| Formula | Symmetry | Case | Functional | Result | measured |
|---|---|---|---|---|---|
| HfBe | Cmcm, orthorhombic | - | DFT-r2SCAN | D_calc 10.02 g cm⁻³; energy above the convex hull of competing phases 46 meV per atom; D(E_F) 0.87 per eV per atom | - |
| HoZn₂ | Imma, orthorhombic | - | PBEsol, fully quasi-harmonic | average linear CTE at 300 K from full quasi-harmonic PBEsol calculations 16.4 ppm/K | - |
| ZrZnAl2 | P4/mmm | - | DFT-r2SCAN | E_form -0.52 eV per atom | - |
| LiCrS2 | R3m | - | r2SCANh | r2SCANh band gap 2.28 eV; r²SCANh direct–fundamental gap difference 0.21 eV | - |
| CaTiSi₂O₇·3H₂O | P1, triclinic | - | DFT-r2SCAN | E_form -2.19 eV per atom | - |
| sodium hexafluorohafnate | P3̄1m, trigonal | - | HSE06, on the structure from r2SCAN, of the electrons alone, at long wavelengths | index of refraction calculated with HSE06 1.396; birefringence Δn calculated with HSE06 0.005 | - |
| silver(II) oxide | P2₁/c, monoclinic | - | DFT-HSE06 | calculated energy gap 1.07 eV | band gap 1.1 eV (upper end of a quoted experimental range) |
| SnBrCl | Pnma, orthorhombic | - | r2SCAN+rVV10 | V/N 28.4 Å³/atom | - |
| CaNi2Ge2 | P-3m1 | - | DFT-r2SCAN | V/N 18.3 Å³/atom | - |
| α-palladium(II) chloride | - | - | r2SCAN+rVV10 | D_calc 4.38 g cm⁻³; energy above the convex hull of competing phases 36 meV per atom; cohesive energy (E_coh) 3.03 eV per atom | density 4 g/cm³ (rhombic); PdCl2 (phase not stated): cohesive energy 2.83 eV per atom (heats of formation) |
| In2TaMoS4 | P-6m2 | - | rev-vdW-DF2 | D_calc 6.27 g cm⁻³; energy above the convex hull of competing phases 23 meV per atom; D(E_F) 0.22 per eV per atom | - |
| AcAsO₄ | I4₁/a, tetragonal | - | DD-r2SCANH with spin-orbit coupling | calculated energy gap 7.47 eV | - |
| Ca₂Mg₂ZrN₄ | R3̄m, rhombohedral | - | PBEsol, of the electrons alone, at long wavelengths | real part of the refractive index 2.773; double refraction 0.133 | - |
| TaNbN₂Br₂ | Pmm2, orthorhombic | - | r2SCAN+rVV10 | E_form -1.18 eV per atom | - |
| hafnium disulfide | P6₃mc, hexagonal | temperature: 600, doping: 21 | a constant relaxation time in r2SCAN with spin-orbit coupling | Seebeck coefficient at 600 K and an electron concentration of 10²¹ cm⁻³ in the constant relaxation time approximation -146 μV/K; CRTA Seebeck coefficient α at a p-type doping level of 10²¹ cm⁻³ and 600 K 105 μV/K | - |
| LiBiS2 | R-3m | - | DFT-r2SCAN | average electron effective mass 0.33 m_0 | - |